Computed values

Experiment gives ScAg (Pm-3m) a volume of 19.86 Å³/atom (diffraction). Within optB88-vdW, ScAg [Cmcm, no. 63] is found to have a cell volume per atom of 20.4 Å³ per atom.